DFT results

| Compound | Symmetry | measured | Theory | Remark | Volume [Å³ per atom] |
|---|---|---|---|---|---|
| NbTa₂Si₂ | P4/mbm | - | PET-OMAD-S (machine-learned potential) | - | 15.5 |
| CaSrGe₄O₁₀ | P1 | - | DFT-r2SCAN | doubtful | 11.8 |
| CoBaSeSO₈ | Cm | - | DFT-r2SCAN | - | 14.3 |
| Sn₃Pb₃S₄TeSe | Cm | - | PET-OMAD-S (machine-learned potential) | - | 26.3 |
| Ga₂Ca₈Si | C2/m | - | DFT-r2SCAN | - | 30.3 |
| V3C | Cmcm | - | DFT-PBEsol | - | 10.5 |
| Rb3K3Cd6As4P2 | C2/m | - | DFT-HSE06 | - | 30.8 |
| Sn | Pa-3 | Sn (I41/amd): volume 27.06 Å³/atom (298 K, diffraction) | DFT-PBEsol | - | 26.9 |
| Au₄GeO₄ | P4₂/n | - | DFT-r2SCAN | - | 15.8 |
| PtNiV₃ | Cmcm | - | SOGGA | - | 12.7 |
| CoMgAs | Pnma | - | MACE-MPA-0 (machine-learned potential) | - | 14.9 |
| AlPt₂Y₃Mg₃ | P6̄2m | - | DFT-r2SCAN | - | 22.0 |